Computed values

r²SCAN predicts that orthorhombic MnCo2Sn3 in Cmmm (+2% biaxial strain in the (100) plane) has a volume of 18 Å³/atom.
HSE gives orthorhombic ordered AlAs0.25Sb0.75 in Pmm2 a calculated band gap of 1.5 eV.
HSE12s gives BaPdAgGa in R3m a lowest optical phonon at the zone centre (negative if imaginary) of 52.53 cm⁻¹.
r²SCAN gives Sn4SeTe3 in P4/mmm a volume of 31 Å³/atom.
HSEsol+SOC predicts that orthorhombic LaYInGe in Amm2 has a calculated band gap of 0.0 eV.
vdW-DF-cx gives corundum-type titanium(III) oxide a density of states within about 0.4 eV of the Fermi level of 0.583 states/eV per atom.
r2SCAN+rVV10 predicts that cubic MgHfIr2 in Fm-3m has a density of states within about 0.2 eV of the Fermi level of 0.064 states/eV per atom.
rVV10 predicts that orthorhombic arsenic trifluoride (AsF3) in Cmcm (remark: doubtful: it relaxed to a cell whose proportions differ from the given one's by over 8%) has a lowest optical phonon at the zone centre (negative if imaginary) of -250.4 cm⁻¹.
SCAN+rVV10 gives tetragonal silicon tetrachloride (SiCl4) in I-42m a formation energy of -1.5 eV/atom.
r²SCAN predicts that orthorhombic MgZrTiO5 in Cmc2_1 (at 4 GPa) has a static dielectric constant of 18.
vdW-DF-C09 predicts that tetragonal CdZn2STe2 in I-4m2 (+3% uniaxial strain along [001]) has a calculated smallest direct gap of 0.775 eV.
HSE06+D3(BJ) predicts that monoclinic Ga4Sn3GeSe4 in Cm has a calculated band gap of 0.0 eV.
LDA+U gives trigonal CrCdGaF6 in P312 (remark: doubtful: it relaxed to a cell whose proportions differ from the given one's by over 8%) an elastic constant C33 of 30.64 GPa, an elastic constant C44 of 13.71 GPa, a largest spin moment on one atom of 2.538 μB, a Poisson's ratio (Hill average) of 0.377, a longitudinal speed of sound in a polycrystal of 3.589 km/s and a transverse speed of sound in a polycrystal of 1.594 km/s.
MACE-MPA-0 (machine-learned potential) gives hexagonal Ir3Zn in P-6m2 (on the lattice of Co3Zn) (remark: without LO-TO splitting) a highest zone-center phonon frequency of 371 cm-1.
r²SCAN gives Ga2AlBSb4 in I-42m (remark: without LO-TO splitting) a highest zone-center phonon frequency of 515 cm-1.
HSE gives monoclinic Na2ScPS4 in P2/m a bulk modulus of 57 GPa.
EAM (force field) gives tetragonal TaPt2Cu in I4/mmm (remark: doubtful: it relaxed to a cell whose proportions differ from the given one's by over 8%) a bulk modulus of 211 GPa.
GGA-PBEsol predicts that CaAg2S2 in I4/mmm has a mean electron effective mass of 0.14 m_e.
LDA (VWN) predicts that monoclinic lanthanum yttrium oxide (LaYO3) in P2/m has a calculated band gap of 3.6 eV.
RPA@r2SCAN gives VIrCo in P63/mmc a formation energy of -0.4 eV/atom.
LDA+SOC gives rhombohedral BaReF6 in R-3 a largest spin moment on one atom of 2.273 μB and a largest orbital moment on one atom, in size of 0.186 μB.
DFT-LDA gives monoclinic Rh3Cu6In2Sn in C2/m a calculated band gap of 0.0 eV.
r²SCAN gives hexagonal TaZr2 in P6/mmm a volume of 21 Å³/atom.
GGA-PBEsol gives K2AgSb in Cmcm (-0.75% uniaxial strain along [100]) an energy relative to the unstrained cell of 0.219 meV/atom and a uniaxial stress, positive in tension of -0.286 GPa.
r²SCAN predicts that monoclinic HfZnGa2 in C2/m has a lattice constant a of 5.710 Å, a lattice constant b of 5.702 Å, a lattice constant c of 3.968 Å, a density of 9.852 g/cm³, a mean distance to the nearest neighbour of 2.824 Å and a mean distance from Zn to its 12 nearest neighbours of 2.838 Å.
WC gives tetragonal ordered CaSe0.5Te0.5 in P4/mmm a calculated smallest direct gap of 1.665 eV.
HSE predicts that monoclinic Mg2Cd4TeSSe4 in C2/m has a calculated band gap of 0.3 eV.
r2SCAN+rVV10 predicts that monoclinic HPbSeCl in C2/m (+3% biaxial strain in the (001) plane, other dimensions held) has a mean distance to the nearest neighbour of 2.102 Å, a shortest distance from Pb to its first shell of neighbours of 2.735 Å and a longest distance from Pb to its first shell of neighbours of 2.929 Å.
SevenNet-0 (machine-learned potential) predicts that trigonal MgHfN2 in P3m1 (remark: without LO-TO splitting) has a highest zone-center phonon frequency of 625 cm-1.
DFT-LDA predicts that orthorhombic Ca3SSe2 in Immm (remark: doubtful) has a mean electron effective mass of 0.37 m_e.
r²SCAN predicts that monoclinic ordered Ga0.25In0.75As in P2/m (at 3 GPa) (remark: without LO-TO splitting) has a highest zone-center phonon frequency of 208 cm-1.
PET-MAD-S 1.6 (machine-learned potential) predicts that tetragonal hafnium oxide (+1.8% shear strain between [001] and [110]) (remark: without LO-TO splitting) has a highest zone-center phonon frequency of 686 cm-1. Measurements on unstrained HfO2 (P21/c) find a highest zone-centre phonon of 773 cm⁻¹ (Raman scattering).